{"compound": "orthorhombic KNiF4", "space_group": "Pbam", "method": "r2SCAN+rVV10", "mass per unit volume [g/cc]": 3.64, "signed distance to the hull of all other phases (positive above) [meV per atom]": 45, "cohesive energy (E_coh) [eV per atom]": 3.99}
{"compound": "orthorhombic BiCmBr6", "space_group": "Amm2", "method": "r2SCAN+rVV10", "mass per unit volume [g/cc]": 6.60, "signed distance to the hull of all other phases (positive above) [meV per atom]": 9, "cohesive energy (E_coh) [eV per atom]": 3.37}
{"compound": "orthorhombic HgIBr (mercury(II) bromide iodide)", "space_group": "P2_12_12_1", "method": "r2SCAN+rVV10", "bulk modulus B0 [GPa]": 12}
{"compound": "trigonal BaLa2Cr2TiO9", "space_group": "P-3m1", "method": "r2SCAN+U", "mass per unit volume [g/cc]": 6.55, "signed distance to the hull of all other phases (positive above) [meV per atom]": 34}
{"compound": "rhombohedral CoGeO3 (cobalt metagermanate)", "space_group": "R-3", "experiment": "CoGeO3 (C2/c): volume = 11.11 Å³/atom (diffraction)", "method": "r2SCAN", "V/N [A^3/atom]": 9.8}
{"compound": "orthorhombic NaTiNSe", "space_group": "Pmmn", "method": "r2SCAN", "V/N [A^3/atom]": 16.3}
{"compound": "KVMoO6", "space_group": "Pnma", "method": "evGW0", "theoretical energy band gap [eV]": 5.60}
{"compound": "rhombohedral CdPtCl6", "space_group": "R-3", "method": "r2SCAN+rVV10", "net magnetic moment μ [Bohr magnetons per atom]": 0.00}
{"compound": "orthorhombic Hf2Ni2Sn", "space_group": "Immm", "method": "r2SCAN", "ΔHf [eV per atom]": -0.43}
{"compound": "triclinic (As4S4)2(SCl2)", "space_group": "P1", "method": "r2SCAN+D4", "ΔHf [eV per atom]": -0.15}
{"compound": "tetragonal UAsP", "space_group": "P4/nmm", "method": "r2SCAN", "energy released upon reaction with solid Fe [eV per atom]": 0.45, "first-stage gravimetric Fe uptake capacity [%]": 12.2}
{"compound": "rhombohedral Sc2Be2C2S", "space_group": "R-3m", "method": "r2SCAN", "theoretical energy band gap [eV]": 0.64}
{"compound": "LaRhPtGeSi", "space_group": "P4/nmm", "method": "the RPA on formation and cohesion (on PBEsol's orbitals)", "E_f (RPA) [eV per atom]": -1.04}
{"compound": "M'-type dysprosium tantalate", "method": "r2SCAN", "remark": "4f moments left out", "net magnetic moment μ [Bohr magnetons per atom]": 0.00}
{"compound": "monoclinic Cs2Zn3N2S", "space_group": "P2_1", "method": "r2SCAN", "net magnetic moment μ [Bohr magnetons per atom]": 0.00}
{"compound": "monoclinic Ra2FeGeO6", "space_group": "P2_1", "method": "r2SCAN", "site magnetic moment (max.) [μ_B]": 2.81, "saturation magnetic polarisation Js [T]": 0.00, "lowest energy among non-FM spin configurations, referenced to FM [meV per magnetic atom]": -1}